DFT results

* Si4(NH3)NH4Br7 in P1, No. 1, treated as non-magnetic: r2SCAN+D4 volume per atom 22.9 Å3/atom
* half-Heusler LaPdBi: r2SCAN+rVV10 volume per atom 27.2 Å3/atom
* RbAlTe2 in I4/mcm, No. 140: GGA-PBE volume per atom 35.9 Å3/atom
* NaU2Cl6 in P-3: r2SCAN+rVV10 volume per atom 23.7 Å3/atom
* CsY(CN2)2 in R-3m: r2SCAN+rVV10 volume per atom 17.2 Å3/atom
* BaIn4Te3 in I4/mcm, No. 140: r2SCAN+rVV10 volume per atom 33.0 Å3/atom
* CsPt2IrSe6 in P-31m: r2SCAN+rVV10 volume per atom 30.1 Å3/atom
* Mn3Co3Ga2C in P42/mmc, No. 131: r²SCAN volume per atom 11.7 Å3/atom
* stannite Cu2ZnGeTe4: HSEsol volume per atom 26.5 Å3/atom
* GdMg2P2 in P-3m1: r²SCAN volume per atom 20.8 Å3/atom
* RbSmS2 in R-3m: r2SCAN+rVV10 volume per atom 28.3 Å3/atom [observed: volume 28.34 Å³/atom (293 K, diffraction)]
* Sc2Rh5B2 in Pbam, No. 55: r²SCAN volume per atom 13.9 Å3/atom
* Y3CrO4Se2 in P-3m1, No. 164: r2SCAN+rVV10 volume per atom 16.5 Å3/atom
* Co3Ni2Zn in C2/m: r2SCAN+rVV10 volume per atom 10.9 Å3/atom
* Ta2VPt in Ama2: GGA-PBE volume per atom 16.4 Å3/atom
* CaLu2S4 in Pnma: HSE06 volume per atom 23.6 Å3/atom [observed: volume 22.62 Å³/atom (diffraction)]